## monoclinic C₁₁H₁₄N₂O₂ [No. 15]
r2SCAN+rVV10 shifted to the HSE06 gap results
onset of direct absorption at 1 per μm: 5.29 eV
calculated onset above band gap: 0.07 eV
onset of direct absorption at 10 per μm: 5.34 eV
direct absorption at 589 nm: 0.00 per μm
efficiency of an ideal solar cell 0.5 μm thick by direct absorption: 0.0 %

## monoclinic NaTlZnCl₄ [No. 11]
HSE06 results
calculated least direct gap: 5.42 eV
calculated band gap with spin-orbit coupling: 4.92 eV
calculated least direct gap with spin-orbit coupling: 5.19 eV

## monoclinic Ca₃Mg₂Cu₄ [No. 12]
r2SCAN results
plasma frequency: 4.78 eV
rms Fermi velocity: 6.12 ×10⁵ m/s
resistivity times mean free path: 14.4 ×10⁻¹⁶ Ω m²
lowest plasma frequency: 3.54 eV
highest plasma frequency: 5.51 eV
resistivity times mean free path along best axis: 11.4 ×10⁻¹⁶ Ω m²

## Ca2MgIn9 [P4/mmm]
r2SCAN results
width of hyperbolic range: 0.00 eV
mean interband ε2 from 800 to 2500 nm: 64

## TaO2F [Imma]
r2SCAN shifted to the HSE06 gap results
refractive index at long wavelengths: 1.89
electronic permittivity: 3.59
refractive index at 589 nm: 1.95
birefringence at long wavelengths: 0.267
birefringence at 589 nm: 0.301
Abbe number: 23

## triclinic ZnTaO₃F [No. 2]
r2SCAN results
elastic constant (C11): 191 GPa
elastic constant (C12): 18.8 GPa
elastic constant (C13): 87.4 GPa
elastic constant (C22): 103 GPa
elastic constant (C23): 89.6 GPa
elastic constant (C33): 262 GPa

## triclinic C₆H₅ClN₂O₂ [No. 2]
r2SCAN+rVV10 results
hole mass (at 18° from [111]): 10 m_e
hole mass (at 16° from [10−1]): 14 m_e
hole mass (at 11° from the normal to the ac plane): 15 m_e

## orthorhombic La₇S [No. 63]
r2SCAN results
mean Bader charge (La): 0.21 e
mean Bader charge (S): -1.50 e

## orthorhombic SrAu₂ [No. 74]
r2SCAN results
mean Bader basin volume (Sr): 18.8 Å³
mean Bader basin volume (Au): 27.7 Å³

## La2CoIrN [P4/mmm]
r2SCAN results
mean Bader charge (La): 1.54 e
mean Bader charge (Co): 0.20 e
mean Bader charge (Ir): -1.68 e
mean Bader charge (N): -1.59 e

## hexagonal lanthanum oxyselenide [No. 194]
r2SCAN results
electrons per atom (filled shells, La 5d): 1.3
band centre from the valence band top (filled shells, La 5d): -2.73 eV
electrons per atom (filled shells, La 4f): 0.2
band centre from the valence band top (filled shells, La 4f): -1.92 eV
electrons per atom (filled shells, O 2p): 4.7
band centre from the valence band top (filled shells, O 2p): -2.69 eV

## orthorhombic YSc₇ [No. 71]
r2SCAN results
shear modulus: 31.9 GPa
Young's modulus: 79.5 GPa
Poisson ratio: 0.25
density: 3.21 g/cm³
hydrostatic bulk modulus: 52.0 GPa
universal anisotropy index: 0.20

## monoclinic Mn₃Au₁₁ [No. 12]
r2SCAN results
formation energy: -0.21 eV per atom

## orthorhombic Ti₂NbC₃ [No. 62]
r2SCAN results
shear modulus: 211 GPa
Young's modulus: 506 GPa
Poisson ratio: 0.20
density: 5.90 g/cm³
hydrostatic bulk modulus: 281 GPa
universal anisotropy index: 0.02

## tetragonal Hf₃Pd₁₂Cu [No. 123]
r2SCAN results
reflectance (450 nm): 62 %
reflectance (550 nm): 59 %
reflectance (633 nm): 54 %
reflectance (650 nm): 53 %

## trigonal NaScPuBr₆ [No. 163]
r2SCAN+rVV10 results
formation energy: -1.86 eV per atom

## tetragonal Ba₄SrIn [No. 123]
r2SCAN results
mean Bader basin volume (Ba): 53.0 Å³
mean Bader basin volume (Sr): 69.5 Å³
mean Bader basin volume (In): 55.2 Å³

## Ba3Au4In7 [C2/m]
r2SCAN results
resistivity times mean free path along worst axis: 32.9 ×10⁻¹⁶ Ω m²

## trigonal Ra₂OBrF [No. 156]
r2SCAN+rVV10 results
electron mass (in the ab plane): 0.35 m_e
electron mass (along c): 0.38 m_e

## antiperovskite Fe₃SnN [No. 221]
r2SCAN results
site moments (Fe): 2.14 μB
site moments (Sn): -0.10 μB
site moments (N): 0.06 μB

## monoclinic HgSH [No. 14]
r2SCAN+rVV10 shifted to the HSE06 gap results
calculated onset above band gap: 0.28 eV
onset of direct absorption at 10 per μm: 3.23 eV
direct absorption at 589 nm: 0.00 per μm
efficiency of an ideal solar cell 0.5 μm thick by direct absorption: 7.0 %

## hexagonal SrCuAg [No. 187]
r2SCAN results
colour CIELAB (L*): 82
colour CIELAB (a*): -4
colour CIELAB (b*): 7
colour CIELAB (C*): 8

## tetragonal Cs₄RbAg₃F₁₂ [No. 139]
r2SCAN results
volume: 19.1 Å³ per atom

## YRu4B4 [I41/acd]
r2SCAN results
volume: 11.6 Å³ per atom
lab value: volume 11.56 Å³/atom (diffraction)